crystal  symmetry  system  theory  remark  result  lab value
Ru3Ir2Co2  R-3m  -  r2SCAN+rVV10  -  net spin moment 0.60 μ_B/atom  -
orthorhombic Pd$_2$Rh$_2$Cu  Cmcm  same cell size and shape as Ni$_2$Pd$_2$Cu  PBEsol  -  DOS within ~0.2 eV of E$_F$ 1.364 states/eV per atom  -
SrFeBi2O6  R3  spins parallel  PBEsol  -  unit cell dimension a 5.762 angstrom; c-axis length 15.12 angstrom; volumetric mass density 7.534 g/cm3; average distance from each atom to its closest neighbor 2.125 angstrom  -
monoclinic C$_8$H$_7$Cl$_4$N$_2$O$_2$  P2$_1$/m  -  SCAN+rVV10  -  V/N 11.3 Å^3/atom  volume = 11.99 Å³/atom (100 K, diffraction)
RhPt5  P4/mmm  +1.5% biaxial strain in the (001) plane  PBEsol  -  V/N 14.9 Å^3/atom  -
monoclinic CuMoO$_4$ (copper molybdate)  C2/c  -  LDA  -  DOS within ~0.4 eV of E$_F$ 0.571 states/eV per atom; DOS spin polarization near E$_F$ -7.83 %; maximum local spin moment 0.156 μ_B  -
monoclinic Sr$_2$LaInTe$_4$  P2/m  -  HSE06  -  formation energy from the elements -1.55 eV/atom  -
tetragonal Rh$_4$NiAgZn$_6$  I4/mmm  -  MACE-MPA-0 (machine-learned potential)  -  elastic stiffness constant C$_{44}$ 80.06 GPa; Poisson's ratio ν$_H$ in the Hill approximation 0.326; polycrystalline longitudinal sound velocity 4.740 km/s; speed of sound (shear waves, polycrystal) 2.408 km/s; Debye temperature derived from elastic moduli 334.0 K  -
tetragonal Ru$_2$NiAl$_3$  P4/mmm  -1.6% axial strain in the [001] direction  PBEsol  -  calculated band-gap energy 0.00 eV  -
Nb2AlN  P63/mmc  -  HSE06  -  V/N 13.7 Å^3/atom  -
rhombohedral CuCrTe$_2$  R$\bar{3}$m  -  r2SCAN  -  DOS within ~0.2 eV of E$_F$ 0.084 states/eV per atom; DOS spin polarization near E$_F$ 88.07 %; maximum local spin moment 3.276 μ_B  -
cubic LiPd$_2$Sb  Fm$\bar{3}$m  -  r2SCAN  -  calculated band-gap energy 0.00 eV  -
TaRu2P2  P-3m1  on the lattice of TaNi2P2  r2SCAN  -  average distance from each atom to its closest neighbor 2.265 angstrom; average nearest-neighbor distance at the 4-coordinate Ru site 2.236 angstrom  -
rhombohedral Fe$_4$CoIn$_2$  R$\bar{3}$m  -  PBEsol  -  average distance from each atom to its closest neighbor 2.452 angstrom; unit cell dimension a 4.207 angstrom; c-axis length 18.31 angstrom; average nearest-neighbor distance at the 14-coordinate In site 2.796 angstrom  -
trigonal CoNi$_2$In$_3$  P$\bar{3}$m1  -  PBEsol  -  net spin moment 0.11 μ_B/atom  -
trigonal V$_2$O  P$\bar{3}$m1  -  r2SCAN  doubtful: two programs disagree under PBEsol  c-axis length 5.041 angstrom  -
monoclinic Cu$_3$Rh$_2$PtNi$_2$  Cm  -  HSE06  -  DOS within ~0.2 eV of E$_F$ 0.341 states/eV per atom; DOS spin polarization near E$_F$ -34.24 %; maximum local spin moment 1.222 μ_B  -
monoclinic PbSn$_4$O$_9$  C2  -  r2SCAN  -  m$_e$* 1.41 m_e  -
monoclinic NbMoSn$_2$S$_8$  C2/m  -  MACE-MPA-0 (machine-learned potential)  without LO-TO splitting  ω$_{max}$(Γ) 315 1/cm  -
monoclinic MoSnPtTe$_6$  Cm  -  PBEsol  -  V/N 26.7 Å^3/atom  -
hexagonal Ti$_2$ZrRuN$_4$  P$\bar{6}$m2  -  r2SCAN+SOC  -  calculated band-gap energy 0.00 eV  -
orthorhombic Fe$_2$MnNiGe$_8$  Immm  -  HSE06  -  calculated band-gap energy 0.00 eV  -
orthorhombic ZnSnP$_{14}$  Pnma  -  WC  -  V/N 19.5 Å^3/atom  -
AgSn5Sb4  I4/mmm  -  PBEsol  -  V/N 27.2 Å^3/atom  -